First-principles data

We ran r²SCAN on ScIr2O6 [P-31m] and found that its highest spin moment in any atom-centred sphere is 0.62 μB.
When cubic MnCsF3 [Pm-3m, #221] is calculated with r2SCAN+U, the highest spin moment in any atom-centred sphere is 4.31 μB. Experimentally, MnCsF3 (Pm-3m) has an ordered moment of 4.77 μB (for Mn, 10 K, neutron powder diffraction).